Calculated properties

1. hexagonal Ga2AlN3 in P63mc, #186: PET-OMAD-S (machine-learned potential) cell volume per atom 11.1 Å3/atom
2. tetragonal Ba2CoSi2O7, AFM, alternating (100) planes: DFT (PBE) (remark: doubtful: it includes the strain energy of another functional's geometry) E − E(FM start) -9.76 meV per Co atom
3. Al2SeS in R3m: PBE+D3(BJ) cell volume per atom 22.9 Å3/atom
4. tetragonal PtCu2 in I4/mmm, #139: DFT (PBEsol) ΔHf -0.10 eV per atom
5. rhombohedral ordered Sc0.5Ga0.5N in R-3m, #166: AM05 cell volume per atom 10.4 Å3/atom
6. monoclinic Na2LaYO4 in C2/m, #12, -3% uniaxial deformation along [100], cell otherwise fixed: DFT (PBEsol) effective mass of electrons 0.46 m₀
7. monoclinic ordered In1.5Al0.5BP3 in Cm, #8, pressure: 2.5 GPa: MACE-MPA-0 (machine-learned potential) cell volume per atom 19.4 Å3/atom
8. hexagonal FeCoSn2 in P6/mmm, #191: r²SCAN+rVV10 electronic DOS in a window of about ±0.4 eV centered on the Fermi energy 0.708 states/eV per atom, spin polarisation of the electronic states near the Fermi level -27.46 %, largest atomic spin magnetic moment 2.550 μB
9. orthorhombic TiGeO4 in Cmmm, #65, (100) biaxial strain, ε = -2%: PET-MAD-S 1.6 (machine-learned potential) cell volume per atom 9.6 Å3/atom
10. trigonal ordered PbZnSe0.5S0.5Te in P3m1, #156: DFT (PBEsol) D_calc 5.898 g/cm³, mean distance to the closest neighbouring atom 2.572 angstrom, unit-cell edge length a 4.328 angstrom, c-axis length 15.82 angstrom, average of the 4 shortest interatomic distances from the Pb site 2.952 angstrom
11. tetragonal MnFePtNi9 in P4mm, #99, (110) biaxial strain, ε = -2%: DFT (PBE) magnetization M 1.00 μB/atom
12. tetragonal SrFe2ZrO6 in P4/mmm, #123, pressure: 12 GPa: DFT (PBEsol) cell volume per atom 9.7 Å3/atom
13. ordered AsSeBr0.25Cl0.25I0.5, 2D form: DFT (PBE) E_vac − E_VBM 5.31 eV
14. ScIn4Al3N8 in Pm: DFT (LDA) theoretical min. direct gap 1.060 eV
15. shandite-type Co3Sn2S2, FM spin arrangement: LDA+U largest atomic spin magnetic moment 1.055 μB; vs experimental value: Co3Sn2S2 (rhombohedral shandite, R-3m): ordered moment = 0.3 μB (for Co, earlier transport measurements as cited)
16. monoclinic Ag2YPS4 in C2/m, #12, fixed Ag2BiPS4 cell: DFT (PBEsol) mean distance to the closest neighbouring atom 2.582 angstrom, average of the 6 shortest interatomic distances from the Y site 2.717 angstrom
17. rhombohedral EuSrSeTe in R3m, #160, -1.5% [0001] uniaxial strain: DFT (PBE) average transverse strain 0.454 %
18. orthorhombic ordered HgS0.125Te0.875 in Pmmm, #47: PET-OMat-S (machine-learned potential) lowest optical-branch frequency at the BZ center (negative for an imaginary mode) -77.42 cm⁻¹
19. Hf2VN3 in Immm, no spin: DFT (PBE) electronic DOS in a window of about ±0.4 eV centered on the Fermi energy 0.521 states/eV per atom
20. rhombohedral Ta3W2C5 in R-3m, #166, pressure: 2 GPa: r²SCAN+rVV10 (remark: doubtful) electronic DOS in a window of about ±0.2 eV centered on the Fermi energy 0.312 states/eV per atom
21. TaNb4 in Fmmm, on the lattice of TaMo4: DFT (PBEsol) theoretical energy gap 0.00 eV
22. La5Pb3 in P63/mcm: PET-OMAD-S (machine-learned potential) (remark: doubtful: it relaxed to a cell whose proportions differ from the given one's by over 8%) ΔHf -0.53 eV per atom; vs experimental value: formation enthalpy = -577 kJ/mol (300 K, direct isoperibol calorimetry)
23. In3Se2S, 2D form: PBE0@PBE theoretical min. direct gap 3.054 eV
24. Nb3TaO8 in Cmmm, on the lattice of Nb3VO8: optB88-vdW electronic DOS in a window of about ±0.4 eV centered on the Fermi energy 0.402 states/eV per atom
25. hexagonal HfMoN2 in P-6m2, #187: DFT (PBEsol) ΔHf -1.05 eV per atom
26. ZrAsBr, sheet: PBE0@PBE (remark: doubtful) E_vac − E_VBM 5.77 eV
27. Sc2ZnSnO6 in P-6m2: MACE-MPA-0+D3(BJ) (machine-learned potential) lowest optical-branch frequency at the BZ center (negative for an imaginary mode) -41.16 cm⁻¹
28. orthorhombic K2PO3F in Pnma, #62, -1.2% [100] uniaxial strain: DFT (r2SCAN) effective mass of electrons 0.53 m₀
29. hexagonal Ag3Ni2In in P-6m2, #187, (0001) biaxial strain, ε = -1%: DFT (r2SCAN) unit-cell edge length a 2.871 angstrom, c-axis length 13.11 angstrom, D_calc 9.866 g/cm³, mean distance to the closest neighbouring atom 2.689 angstrom, shortest In–neighbor distance in the first coordination shell 2.634 angstrom, longest In–neighbour distance in the first coordination sphere 2.871 angstrom
30. Ca2ZrTaO6 in P4/mmm: DFT (r2SCAN) ΔHf -3.23 eV per atom
31. monoclinic ordered Mg0.5Zn0.5SiN2 in Pc, #7: DFT (PBEsol) shortest N–neighbor distance in the first coordination shell 1.742 angstrom, longest N–neighbour distance in the first coordination sphere 1.771 angstrom
32. monoclinic Ga5ScN6 in Cm, #8: DFT (PBEsol) D_calc 5.588 g/cm³, mean distance to the closest neighbouring atom 1.953 angstrom, unit-cell edge length a 11.85 angstrom, cell length b 3.231 angstrom, c-axis length 7.664 angstrom, β angle of the conventional unit cell 104.7 deg